Computed values

When antiperovskite Mg3AsN [Pm-3m, no. 221] is calculated with DFT-r2SCAN, the volume is 14.9 A^3/atom.

When AgFeSe2O8 [C2/m, no. 12] is calculated with r2SCAN+U, the volume is 13.7 A^3/atom.

When HgCd2Te2S [Cmc21] is calculated with r2SCAN+rVV10, the volume is 31.2 A^3/atom.

We ran DFT-r2SCAN on Cr3GaMg2S8 [R-3m, no. 166] and found that its volume is 19.0 A^3/atom.

Experiment gives CaV2O10P2 (Fdd2) a volume of 11.15 Å³/atom (293 K, diffraction). When CaV2O10P2 [Fdd2, no. 43] is calculated with r2SCAN+U, the volume is 11.1 A^3/atom.

When KLi2O3H3 [P2_1/m, no. 11] is calculated with r2SCAN+rVV10, the volume is 9.2 A^3/atom.

When Chevrel-phase YMo6S8 [R-3] is calculated with DFT-r2SCAN, the volume is 18.2 A^3/atom.

When Ca3LaNi2 [C2/m] is calculated with DFT-r2SCAN, the volume is 29.1 A^3/atom.

When WMnYKO6 [P2_1, no. 4] is calculated with r2SCAN+U, the volume is 12.6 A^3/atom.

We ran DFT-r2SCAN on rutile rhodium(IV) oxide and found that its volume is 10.4 A^3/atom.

When Pd4Ti5P4 [I4/m, no. 87] is calculated with DFT-r2SCAN, the volume is 14.5 A^3/atom.

When Ca5La [P-6m2] is calculated with DFT-r2SCAN, the volume is 42.5 A^3/atom.

Measurements on ScNaO2 (R-3m) find a volume of 11.77 Å³/atom (diffraction). When O3-ScNaO2 [R-3m, no. 166] is calculated with revTPSS, the volume is 11.8 A^3/atom.

When IrSbTe [P2_13, no. 198] is calculated with r2SCAN+D4, the volume is 22.1 A^3/atom.

When Mg2ZnO3 [P-3m1] is calculated with r2SCANh, the volume is 9.4 A^3/atom.

When TcGd3O7 [Amm2, no. 38] is calculated with DFT-r2SCAN, the volume is 13.3 A^3/atom.